Simulation summary

When Cr2GaNaO8 (space group C2/m) is calculated with HSE, the calculated band gap is 3.61 eV. When Al2K3P3 (space group P2_1/m) is calculated with HSE, the calculated band gap is 2.56 eV. We ran r²SCAN on Ge2SiZr6 (space group P-62m) and found that its calculated band gap is 0.00 eV. We ran HSE on stishovite (SiO2) (space group P42/mnm) and found that its calculated band gap is 7.66 eV. In the lab, it shows an optical gap of 8.75 eV (single crystal, 290 K, optical absorption threshold). We ran HSE on CeCsS2 (space group P6_3/mmc) and found that its calculated band gap is 2.86 eV. When GeOSr3 (space group Imma) is calculated with GW (G0W0@r2SCAN), the calculated band gap is 0.84 eV. When Ru2InSi (space group P4/mmm) is calculated with r²SCAN, the calculated band gap is 0.00 eV. When Cu3F12K4Mg (space group Cmmm) is calculated with r2SCAN+U, the calculated band gap is 1.84 eV. When GeS4Se4V4 (space group F-43m) is calculated with HSE, the calculated band gap is 0.00 eV. When dysprosium chromite (space group Pnma) is calculated with HSE (remark: 4f levels left out), the calculated band gap is 4.42 eV. In experiments on it, the optical gap is 3.28 eV (from a Tauc plot for a direct gap, at an unstated temperature, by diffuse reflectance, on a powder). We ran HSE on Y3BiS6 (space group P21/m) and found that its calculated band gap is 2.65 eV. We ran HSE on AgBS2 (space group P2_1) and found that its calculated band gap is 2.60 eV.